DFT results

| Formula | Symmetry | System | Method | Cell volume per atom [Å³ per atom] | measured |
|---|---|---|---|---|---|
| NaFeSnO$_{4}$ | Pmc2$_{1}$ | - | HSE06 | 11.2 | - |
| Y$_{8}$As$_{4}$S$_{3}$ | C2/m | - | r2SCAN | 24.3 | - |
| Cu$_{3}$GeSe$_{4}$ | Pmn2$_{1}$ | - | r2SCAN | 21.1 | - |
| FeCo$_{4}$Al$_{3}$ | P4/mmm | - | r2SCAN | 11.4 | - |
| rock-salt AgF | - | no spin | r2SCAN | 14.9 | AgF (Fm-3m): volume 14.89 Å³/atom (diffraction) |
| Sc2Mg3Hg3 | R3m | - | r2SCAN | 20.7 | - |
| Rh$_{2}$CdSi | P4/mmm | - | r2SCAN | 14.4 | - |
| MgPd$_{8}$Sb$_{2}$ | P4/mmm | - | r2SCAN | 16.8 | - |
| AgBi$_{3}$ | R$\bar{3}$m | - | r2SCAN+rVV10 | 29.2 | - |
| fcc Pr | - | no spin | r2SCAN | 36.7 | Pr (Fm-3m): volume 34.37 Å³/atom (diffraction) |
| Ag$_{4}$Zn$_{7}$BeIn$_{4}$Te$_{16}$ | I$\bar{4}$ | - | HSEsol | 29.8 | - |
| Na$_{3}$BiNi$_{2}$O$_{6}$ | C2/m | - | r2SCAN+U | 11.3 | - |
| Mn5Ga6 | C2/m | - | r2SCAN | 15.0 | - |
| Sr$_{7}$CoRh$_{8}$Te$_{8}$O$_{48}$ | P1 | - | HSE06 | 13.9 | - |
| NdNi2As2 | No. 139 | - | r2SCAN | 16.6 | NdNi2As2 (P4/nmm): volume 16.15 Å³/atom (diffraction) |
| Y3Ni2Cu9 | Immm | - | r2SCAN | 15.2 | - |